Formula; Symmetry; System; Theory; Remark; IP [eV]; experimental value
(001) rutile-type SiO2 surface; -; 9.4 Å film; HSE06@PBE; -; 8.1; SiO2 (amorphous): ionisation energy = 9.4 eV
(110) GaSb surface; -; 8.6 Å film; HSE; -; 4.9; ionisation energy = 4.91 eV ((110) face)
(100) CsAg3S2 surface; C2/m; 21.9 Å film; r²SCAN; -; 4.1; -
CaMg2Bi2; P-3m1; (11-20) surface, 4.7 Å film; GGA-PBEsol; -; 4.5; -
(0001) corundum-type Ga2O3 surface; -; 4.5 Å film; HSE06@PBE; -; 7.4; -
WMoS2Te2; Cm; two-dimensional (2D) nanosheet, 2 layers; LDA; -; 5.1; -
rock-salt CsCl; Fm-3m; (001) surface, 3.5 Å film; GGA-PBE; -; 5.7; CsCl (Pm-3m): ionisation energy = 7.71 eV (photoelectric threshold)
(001) alpha-cristobalite GeO2 surface; -; 9.1 Å film; PBE+D3(BJ); -; 8.1; -
ordered Sb2S1.5Te1.5; Cm; two-dimensional (2D) nanosheet, 2 layers; PBE+D3(BJ); doubtful; 4.5; -
BAs; Fmm2; sheet, 3 layers; GGA-PBE; -; 4.7; -
ordered WTe1.5S0.5; -; two-dimensional (2D) nanosheet; revPBE; doubtful; 4.4; -
Ba3Zn2As4; C2/m; (010) surface, 9.0 Å film; HSE; -; 3.2; -
ordered Cd0.25Zn0.75S; -; (11-20)-oriented film, about 8 Å thick (on the ordered crystal's own axes); GGA-PBE; -; 6.2; -
MoS2; -; two-dimensional (2D) nanosheet; RPBE; -; 5.8; -
(10-10) HgS surface; P63mc; 7.2 Å film; LDA; -; 5.0; HgS (phase not stated): ionisation energy = 5.9 eV (photoelectric threshold)
(001) Ca2VN3 surface; C2/c; 5.7 Å film; PBE0; -; 5.2; -
GeSb2Se4; R3m; two-dimensional (2D) nanosheet, 1 layer; rev-vdW-DF2; doubtful; 5.0; -
(11-20) In2AlP2As surface; P3m1; 6.2 Å film; PBEsol+D3; -; 5.3; -
(0001) GaAlO3 surface; R-3; 17.9 Å film; HSE06@PBE; -; 7.9; -
AgBiO2; C2/m; (010) surface, 7.1 Å film; LDA; -; 5.2; -
CdIn2Se4; I-42m; (101) surface, 15.9 Å film; GGA-PBEsol; -; 5.8; -
(010) ordered In0.5Ga0.5N surface; Cm; 10.1 Å film; GGA-PBEsol; -; 5.5; -
(11-20) rosiaite-type SrSb2O6 surface; -; 5.4 Å film; HSE; -; 7.8; -
(11-20) ordered InP0.5As0.5 surface; R3m; 8.6 Å film; HSE; -; 5.4; -